Pt$_4$Cu (No. 87) | TM | density of states within about 0.2 eV of the Fermi energy: 1.242 states/eV per atom
Mg$_5$S$_4$Te (No. 119) | hybrid DFT (HSE06) (remark: without LO-TO splitting) | highest phonon wavenumber at q = 0 (without LO–TO splitting): 390 cm⁻¹
BiKSe$_2$ (No. 160), under 1.5 GPa | DFT (r2SCAN) | cell volume per atom: 30 Å3/atom; vs measured: BiKSe2 (R-3m) at ambient pressure: volume 30.22 Å³/atom (298 K, diffraction)
SnCs$_2$I$_3$Br (No. 107) | SevenNet-0 (machine-learned potential) | cell volume per atom: 53 Å3/atom
MnBa$_2$O$_3$ (No. 71) | hybrid DFT (HSE06) | cell volume per atom: 17 Å3/atom; vs measured: MnBa2O3 (Cc): volume 17.88 Å³/atom (diffraction)
Ti2PtNiGe2 (P-4m2) | N12-SX | calculated energy band gap: 0.6 eV
Au$_4$Mg$_2$Se$_5$S$_3$ (No. 1) | PBEsol0 | calculated energy band gap: 1.6 eV
IrBaTe (No. 187) | DFT (r2SCAN) | cell volume per atom: 29 Å3/atom
Ca2VO3 (Immm), -1.6% uniaxial strain along [010] | vdW-DF-cx | net spin moment: 0.0 μ_B/atom
CdSrAsI (No. 166), ε$_{biax}$ = -1% in the (0001) plane | r²SCAN+D3(BJ) | elastic strain energy: 1.546 meV per atom | avg. in-plane stress (+ = tension): -0.780 GPa
InLaSe$_3$ (No. 62) | PET-OMat-S+D3(BJ) (machine-learned potential) | lowest zone-center optical phonon frequency (negative if imaginary): 37.53 cm⁻¹
Co$_3$YB$_2$ (No. 191) | DFT (LDA) | density of states within about 0.2 eV of the Fermi energy: 0.540 states/eV per atom